Computed values

[GGA-PBE] VCrO4(110) surface [#109], slab thickness = 4.6 Å: magnetic moment = 0.50 μB per atom
[HSE06@PBE] ZnMg2Cl6, Se-on-Cl substitution (next to 1 Mg and 2 Zn) in a sheet, sublattice concentration 1/18 (remark: doubtful): valence band maximum below the vacuum level = 7.96 eV
[GGA-PBEsol] ordered ZnSe0.5Te0.5 [#31]: lattice parameter a = 4.133 Å, b-axis length = 7.158 Å, unit-cell parameter c = 6.782 Å, mass density = 5.583 g cm⁻³, average nearest-neighbor distance = 2.487 Å, shortest interatomic contact = 2.440 Å
[GGA-PBE] CoNiCu [I4mm]: compression modulus = 175 GPa
[rev-vdW-DF2] SnPb3O4 [#25], ultrathin sheet, 1L (remark: doubtful): electron affinity = 2.81 eV
[LDA] Pt3SSe5 [R3], sheet, 2 layers (remark: doubtful): electron affinity = 5.06 eV
[r2SCAN+D3(BJ)] c-Na3SbS4 (remark: doubtful: it includes the strain energy of another functional's geometry): heat of formation = -1.02 eV per atom
[GGA-PBEsol] MoNb7N8 [#25], neutral missing Nb atom (site 5 of 5), 32-atom host supercell, chemical potentials taken from the elemental phases: formation energy = 2.43 eV
[GGA-PBE] ordered Hf0.5Zr0.5C [#166], Mo-on-Zr substitution, in-plane biaxial strain of +1%, (0001) orientation (pseudocubic {111}), 1-in-8 substitution: lattice parameter a = 3.342 Å, unit-cell parameter c = 31.98 Å, average distance from the dopant site to its 6 nearest neighbors = 2.284 Å, volumetric strain based on volume per atom = -0.841 %
[PBE+D3(BJ)] tetragonal SiS2 [I-42d], (110) surface, 17.1 Å film: valence band maximum below the vacuum level = 6.67 eV
[PBE0@PBE] HgZnSSe(11-20) surface [#160], slab thickness = 8.1 Å: calculated electronic band gap = 2.82 eV
[LDA] Al3Ga2P3As2 [#44] (remark: doubtful: it includes the strain energy of another functional's geometry): heat of formation = -0.48 eV per atom
[GGA-PBEsol] wurtzite InSb [P63mc], (10-10) surface, 11.9 Å film: surface energy per unit area = 0.38 J/m²
[PET-OMat-S (machine-learned potential)] Cr(111) surface [#229], slab thickness = 7.3 Å: surface energy per unit area = 3.59 J/m²; vs measured: Cr (bcc, Im-3m): mean surface energy 2.2 J/m²
[GGA-PBE] Sr2NF [#166]: wavenumber of the lowest-lying optical phonon at the Brillouin zone centre (negative if imaginary) = 103.6 cm-1
[PET-OMAD-S+D3(BJ) (machine-learned potential)] AlGa2P2As [#8], neutral missing Ga atom (next to 2 As and 2 P), 36-atom host supercell, chemical potentials taken from the elemental phases: formation energy = 3.79 eV
[GGA-PBEsol] NbTiO4(100) surface [#119], slab thickness = 3.9 Å: electron work function = 4.22 eV
[LDA] SnGeBi4Te8 [C2/m]: effective mass of electrons = 0.11 m_e
[r²SCAN] TaSiAs [#129]: lattice parameter a = 3.502 Å, unit-cell parameter c = 7.880 Å, mass density = 9.757 g cm⁻³, average nearest-neighbor distance = 2.609 Å, shortest interatomic contact = 2.476 Å; vs measured: a = 3.499, c = 7.857 Å (tetragonal)
[GGA-PBE] NiCoHfSi2 [#119]: density of electronic states g(E) within roughly 0.2 eV on either side of the Fermi level = 0.613 states/eV per atom, spin polarisation of the electronic states near the Fermi level = 8.41 %, largest single-site spin moment (m_max) = 0.426 μ_B
[LDA] SnO2, (110) surface slab, thickness of about 7 Å, with substitution of the outermost Sn by Hf: electron affinity = 4.57 eV
[LDA] Sb2Se2Te, Si-on-Sb substitution (next to 6 Se) in a sheet, doped with 12.5% silicon, biaxially strained in-plane by -1.6% (remark: doubtful): electron work function = 5.20 eV
[LDA (VWN)] B2 PdMn (remark: not the ground state): density of electronic states g(E) within roughly 0.2 eV on either side of the Fermi level = 0.634 states/eV per atom, spin polarisation of the electronic states near the Fermi level = -58.47 %, largest single-site spin moment (m_max) = 3.793 μ_B; vs measured: PdMn (CuAuI type, P4/mmm): ordered moment 4.4 μB (for Mn, 298 K, neutron diffraction)
[GGA-PBE] PtCu2 [C2/m], (100) surface, 15.8 Å film: density of electronic states g(E) within roughly 0.2 eV on either side of the Fermi level = 0.507 states/eV per atom
[PBE+D3(BJ)] Pt2Sn2S7Se [#8], ultrathin sheet, 2-layer stack: mh* (harmonic average over directions) = 0.955 m_e
[LDA] wurtzite CdTe(10-10) surface, slab thickness = 7.9 Å: calculated Eg^dir = 1.325 eV; vs measured: CdTe (P63mc): band gap 1.47 eV (film, UV-Vis absorption)
[SevenNet-0 (machine-learned potential)] B33 NiZr(001) surface [#63], slab thickness = 10.0 Å: surface energy per unit area = 1.72 J/m²
[GGA-PBE] MnCdSeTe(11-20) surface [#160], slab thickness = 6.5 Å (remark: not the ground state): electron affinity = 4.26 eV
[AM05] VHfO4 [#65] (remark: doubtful): density of electronic states g(E) within roughly 0.4 eV on either side of the Fermi level = 0.456 states/eV per atom, spin polarisation of the electronic states near the Fermi level = 97.96 %
[PW91] antifluorite PbMg2(111) surface, slab thickness = 4.0 Å (remark: doubtful): density of electronic states g(E) within roughly 0.2 eV on either side of the Fermi level = 0.175 states/eV per atom
[GGA-PBEsol] Pt2SSe2Te [#8], Cl-on-S substitution, sublattice concentration 1/6: lattice parameter a = 11.92 Å, b-axis length = 3.790 Å, unit-cell parameter c = 6.538 Å, average distance from the dopant site to its 3 nearest neighbors = 2.610 Å, volumetric strain based on volume per atom = 0.756 %
[PBE+D3(BJ)] ReW3S6Se2 [P3m1]: heat of formation = -0.71 eV per atom